Computed values

cubic S3 Se1 Sr4 (Pm-3m, cubic) | DFT-PBE | mh* (harmonic average over directions): 0.467 m_e
ZB indium monophosphide, (110) in-plane biaxial strain of +2% | vdW-DF-cx | average volume per atom: 26.3 Å3/atom; vs measured: unstrained InP (F-43m): volume = 25.03 Å³/atom (diffraction)
cubic La3 N1 Y1 (Pm-3m, cubic) | MACE-MPA-0 (machine-learned potential) | wavenumber of the lowest-lying optical phonon at the Brillouin zone centre (negative if imaginary): 59.55 cm-1
tetragonal Hg4 Se1 Te3 (P-4m2, tetragonal) | DFT-PBEsol | Hill shear modulus: 13.82 GPa | Young's modulus (Voigt–Reuss–Hill average): 37.53 GPa | elastic modulus C11: 67.84 GPa | elastic modulus C12: 26.15 GPa | elastic modulus C13: 38.63 GPa | elastic modulus C33: 53.44 GPa
tetragonal diplatinum silicide, (001) in-plane biaxial strain of +3% | revPBE (remark: without LO-TO splitting) | highest-frequency Γ mode without LO–TO splitting: 314 cm-1
C (R-3m), +1.2% biaxial strain in the (0001) plane | rev-vdW-DF2 | average volume per atom: 9.1 Å3/atom; vs measured: unstrained C (Fd-3m): volume = 5.67 Å³/atom (diffraction)
B3 aluminum monophosphide, under 8 GPa | DFT-HSE06 | computed Eg^dir: 4.679 eV; vs measured: AlP (zincblende, F-43m) at ambient pressure: smallest direct gap = 3.62 eV (300 K, excitonic gap, photoluminescence)
LiH (Fm-3m), at 20 GPa | DFT-PBEsol | average volume per atom: 5.7 Å3/atom; vs measured: LiH (Fm-3m) at ambient pressure: volume = 8.16 Å³/atom (diffraction)
rhombohedral B6 Lu1 Y2 (R-3m, rhombohedral) | MS2 (remark: doubtful: it includes the strain energy of another functional's geometry) | ΔE_mix vs. P6/mmm YB2 and P6/mmm LuB2: 7.607 meV/atom
ScAg2 (I4/mmm) | DFT-PBEsol | crystal density: 8.015 g/cm^3 | nearest-neighbor distance averaged over all atoms: 2.878 Å | lattice parameter a: 3.503 Å | unit cell dimension c: 8.803 Å | mean Ag-site bond distance (CN = 10): 2.890 Å; vs measured: a = 3.519, c = 8.992 Å (MoSi2 type)
CsCl-type ruthenium monosilicide, +1.5% uniaxial strain parallel to [110] | DFT-PBEsol | wavenumber of the lowest-lying optical phonon at the Brillouin zone centre (negative if imaginary): 202.4 cm-1
GeSiC2 (R3m), +2% biaxial strain in the (0001) plane | GFN1-xTB (tight binding) | ΔE vs. the undeformed cell: 11.89 meV/atom | average in-plane stress (σxx + σyy)/2 (tensile > 0): 7.539 GPa
CdCl2-type cadmium dibromide, (0001) in-plane biaxial strain of -1.2% | PET-OMat-S+D3(BJ) (machine-learned potential) | mean phonon thermal conductivity κph at a temperature of 300 K: 1.947 W/mK | lattice thermal conductivity perpendicular to the c axis at 300 K: 2.554 W/mK | lattice thermal conductivity κL along c at 300 K: 0.734 W/mK | directionally averaged lattice thermal conductivity at 300 K without isotope scattering: 1.954 W/mK
hexagonal trisodium phosphide (P63/mmc, hexagonal), (0001) in-plane biaxial strain of +2% | GW (G₀W₀@PBE) | computed E_gap: 0.92 eV
cubic calcium difluoride | DFT-PBEsol | wavenumber of the lowest-lying optical phonon at the Brillouin zone centre (negative if imaginary): 252.9 cm-1 | mean phonon thermal conductivity κph at a temperature of 300 K: 9.393 W/mK | directionally averaged lattice thermal conductivity at 300 K without isotope scattering: 9.439 W/mK; vs measured: thermal conductivity = 10 W/(m K) (cubic)
cubic K1 Na1 (Pm-3m, cubic) | DFT-r2SCAN (remark: doubtful: it includes the strain energy of another functional's geometry) | alloy formation energy referenced to the Im-3m phases of sodium and potassium: 22.82 meV/atom